| compound | symmetry | case | method | remark | result | experiment |
|---|---|---|---|---|---|---|
| Ni2PtAg3Bi6 | R-3 | -1% biaxial strain in the (0001) plane | r2SCAN+SOC | - | volume 23 Å³/atom | - |
| Sr2RuAuSi2 | P-4m2 | - | PBEsol | - | resistivity times mean free path, ρλ (in the basal plane) 26.61 10⁻¹⁶ Ω m²; resistivity times mean free path, ρλ (along c) 25.76 10⁻¹⁶ Ω m²; Poisson's ratio (Hill average) 0.160; longitudinal speed of sound in a polycrystal 3.431 km/s; transverse speed of sound in a polycrystal 2.182 km/s; elastic Debye temperature 250.6 K | - |
| RbGaGe | No. 194 | - | PBEsol | - | energy of formation -0.2 eV/atom | - |
| YPd | No. 63 | +2.4% uniaxial strain along [010], other dimensions held | MEAM (force field) | without LO-TO splitting | top optical phonon 193 cm-1 | - |
| scheelite CaWO₄ | - | - | N12 | - | volume 13 Å³/atom | volume 13.03 Å³/atom (diffraction) |
| TaVIr₂ | No. 119 | - | rMS-RPBEl | - | density of states within about 0.2 eV of the Fermi level 0.757 states/eV per atom; mean Fermi velocity 3.567 10⁵ m/s | - |
| SrLaAu2P2 | P-3m1 | on the lattice of SrLaPt2P2 | r²SCAN | - | mean distance to the nearest neighbour 2.677 Å; mean distance from the Au site to its 3 nearest neighbours 2.410 Å | - |
| ordered Cs₀.₅Rb₀.₅VAs₂ | No. 216 | - | PET-MAD-S 1.6 (machine-learned potential) | - | lowest optical phonon at the zone centre (negative if imaginary) -38.17 cm⁻¹ | - |
| ScCd3AlO6 | R3m | - | HSE06 | doubtful: it includes the strain energy of another functional's geometry | energy of formation -2.0 eV/atom | - |
| TaPt | No. 51 | - | optB88-vdW | - | volume 17 Å³/atom | - |
| Ag₃AuO₂ | No. 166 | - | MACE-MPA-0 (machine-learned potential) | - | elastic constant C44 4.71 GPa; Poisson's ratio (Hill average) 0.460; longitudinal speed of sound in a polycrystal 3.023 km/s; transverse speed of sound in a polycrystal 0.820 km/s; elastic Debye temperature 105.1 K | - |
| Ba₂ZrTaO₆ | No. 225 | - | LDA | - | density of states within about 0.2 eV of the Fermi level 0.182 states/eV per atom | - |
| Nb4VMo | P-3m1 | - | r²SCAN | - | volume 17 Å³/atom | - |
| ordered MgS₀.₅Te₀.₅ | No. 160 | - | r²SCAN | without LO-TO splitting | top optical phonon 373 cm-1 | - |
| Fe₇Pd | No. 166 | - | EAM (force field) | - | elastic constant C44 65.20 GPa; Poisson's ratio (Hill average) 0.313; longitudinal speed of sound in a polycrystal 5.686 km/s; transverse speed of sound in a polycrystal 2.964 km/s; elastic Debye temperature 430.9 K | - |
| MgTiO₃ | No. 62 | on the lattice of MgSiO3 | DD-r2SCANH | - | computed band gap 4.7 eV | unstrained MgTiO3 (R-3): band gap 3.7 eV (298 K) |
| ordered AlP₀.₇₅As₀.₂₅ | No. 38 | - | LDA | - | longitudinal speed of sound in a polycrystal 7.301 km/s; transverse speed of sound in a polycrystal 4.136 km/s; elastic Debye temperature 499.8 K | - |
| Li₂AgAsS₄ | No. 121 | +4.5% biaxial strain in the (100) plane | PBEsol | - | energy relative to the unstrained cell 9.319 meV/atom; mean in-plane stress, positive in tension 1.643 GPa | - |
| BeZnCd₄Te₆ | No. 8 | - | HSE06 | - | energy of formation -0.6 eV/atom | - |
| Na₂SrPbCl₆ | No. 146 | +3.38% shear strain between [11-20] and [1-100] | HSE06+BSE | - | binding energy of the lowest direct exciton 1.073 eV; energy of the lowest bright exciton 4.311 eV; refractive index at 589 nm with excitons 1.962 | - |
| FeGa₂Te₄ | No. 111 | -3.6% uniaxial strain along [001] | PET-OMat-S (machine-learned potential) | not the ground state | energy relative to the unstrained cell 2.779 meV/atom; uniaxial stress, positive in tension -0.826 GPa | - |
| ordered In₀.₂₅Ga₀.₇₅P₀.₇₅Sb₀.₂₅ | No. 6 | +2.25% shear strain between [010] and [100] | BEEF-vdW | - | energy relative to the unstrained cell 1.357 meV/atom; shear stress 0.781 GPa | - |
| CaAuO2 | C2/m | - | PBEsol | - | volume 14 Å³/atom | - |
| ZnCd3S4 | I-42m | - | PBEsol | - | energy of formation -0.7 eV/atom | - |